First-principles data

Compound	Symmetry	Case	Method	Remark	Result	experimental value
Al$_{4}$Sn$_{2}$TeS	I-4	-	MN15	-	calculated lowest direct bandgap 2.657 eV	-
TaRuSi	Cmcm	-	r²SCAN	-	crystal density 11.65 g/cc; mean nearest-neighbour distance 2.464 Å; lattice parameter along the a axis 3.597 Å; b-axis lattice constant 9.246 Å; length of lattice vector c 5.314 Å; avg. NN distance at the Ru site (6 neighbors) 2.486 Å	-
MgTl$_{2}$Se$_{4}$	R-3m	-	r²SCAN+D3(BJ)	doubtful: the gap is so narrow that the bands may be inverted	electron effective mass 0.06 mₑ	-
MnGa$_{2}$O$_{4}$	I-4	-	LDA	-	B$_{0}$ 93 GPa	-
Al2AsSb	P-4m2	-0.5% uniaxial strain along [110]	MS2	-	volume 26.0 A^3/atom	-
SrCo$_{3}$Ga$_{2}$	P6/mmm	-	PET-OMat-S (machine-learned potential)	without LO-TO splitting	ω$_{max}$(Γ) 282 1/cm	-
W$_{3}$N$_{2}$	R-3c	-	HISS+SOC	-	average DOS within approximately ±0.2 eV of the Fermi level 0.294 states/eV per atom	-
ScZrSi$_{2}$P$_{2}$	P4mm	on the lattice of ScZrSi2As2	PET-MAD-S 1.6 (machine-learned potential)	-	lowest zone-centre optic mode frequency (negative when imaginary) 103.8 1/cm	-
scheelite-type BaWO$_{4}$	-	at 3 GPa	GGA-PBEsol	without LO-TO splitting	ω$_{max}$(Γ) 928 1/cm	BaWO4 (scheelite, I41/a) at ambient pressure: highest zone-centre phonon 926 cm⁻¹ (single crystal, 300 K, Raman scattering)
Ti$_{2}$MoGa	Fm-3m	-	SCAN	-	calculated E$_{gap}$ 0.00 eV	-
L12 ZrRh$_{3}$	-	+3.6% biaxial strain in the (111) plane	LDA (VWN)	-	average DOS within approximately ±0.2 eV of the Fermi level 1.009 states/eV per atom; mean Fermi speed 3.926 10⁵ m/s	-
ZnGePAs	R3m	-	PET-OMat-S (machine-learned potential)	-	B$_{0}$ 59 GPa	-
CaScNi$_{2}$As$_{2}$	P-3m1	-	PET-OMat-S (machine-learned potential)	-	B$_{0}$ 72 GPa	-
Na$_{2}$MgSiSe$_{4}$	I-42m	-	GGA-PBEsol	-	static ε$_{r}$ 12.3	-
Ti$_{3}$Fe$_{2}$Ga$_{3}$	P-62m	-	SevenNet-l3i5 (machine-learned potential)	-	volume 13.9 A^3/atom	-
Ga$_{3}$B$_{4}$Sb$_{7}$	R3m	-	GGA-PBEsol	-	C$_{33}$ 168.9 GPa; C$_{44}$ 38.26 GPa; Hill-averaged Poisson ratio 0.250; theoretical Vickers hardness (H$_{v}$, empirical model) 6.531 GPa; polycrystalline P-wave velocity 4.674 km/s; speed of sound (shear waves, polycrystal) 2.699 km/s	-
CdN$_{6}$	C2	+1.2% uniaxial strain along [100]	LDA	-	total energy per atom referenced to zero strain 0.214 meV atom⁻¹; uniaxial stress σ (positive in tension) 0.458 GPa	-
CsIrSe$_{2}$	R3m	-	GGA-PBEsol	doubtful	static ε$_{r}$ 12.8	-
ZrTaSnTe6	P3m1	-	SOGGA	doubtful: it includes the strain energy of another functional's geometry	E$_{f}$ -0.37 eV atom⁻¹	-
MoAu	Pmmn	on the lattice of TaAu	vdW-DF-cx	-	average DOS within approximately ±0.2 eV of the Fermi level 0.827 states/eV per atom	-
Ni$_{5}$GaAs	P4/mmm	-	GGA-PBEsol	-	E$_{f}$ -0.32 eV atom⁻¹	-
cubic TiS$_{2}$	Fd-3m	-	BEEF-vdW	-	volume 19.9 A^3/atom	TiS2 (C2/m): volume 39.12 Å³/atom (diffraction)
Pb3Ge5	Amm2	+2.25% biaxial strain in the (010) plane	LDA	-	calculated E$_{gap}$ 0.00 eV	-
Mg$_{2}$AuRh	P4/mmm	-	GGA-PBEsol	-	lowest zone-centre optic mode frequency (negative when imaginary) 107.5 1/cm; ρ$_{ab}$ (phonon-limited, 300 K) 6.872 μΩ cm; c-axis electron-phonon resistivity at 300 K 6.249 μΩ cm; total EPC strength λ 0.140; electron MFP at 300 K 29.70 nm	-
Al$_{4}$RhNi	I4/mmm	on the lattice of Mg4RhNi	HSE12s	-	average DOS within approximately ±0.2 eV of the Fermi level 0.373 states/eV per atom	-
Li$_{2}$PbI$_{4}$	C2/m	-	GGA-PBEsol	-	E$_{f}$ -1.11 eV atom⁻¹	-
InGeBiS	P3m1	-	PBEsol+D3(BJ)	-	hole effective mass (harmonic mean over directions) 0.226 mₑ	-
CaHgF$_{4}$	P4/nmm	2 + 2 superlattice	LDA	-	volume 13.1 A^3/atom	-
BaMg$_{2}$PAs	P3m1	-	GGA-PBEsol	-	calculated lowest direct bandgap 1.684 eV	-
MgSc$_{2}$Hf	P4/mmm	-	MACE-MPA-0 (machine-learned potential)	without LO-TO splitting	ω$_{max}$(Γ) 203 1/cm	-
ScSi$_{2}$	P2$_{1}$/m	on the lattice of TiSi2	r²SCAN	-	mean nearest-neighbour distance 2.478 Å; avg. NN distance at the Sc site (10 neighbors) 2.658 Å	-
AlVGe	P4/nmm	-	SevenNet-l3i5 (machine-learned potential)	-	lowest zone-centre optic mode frequency (negative when imaginary) 97.84 1/cm	-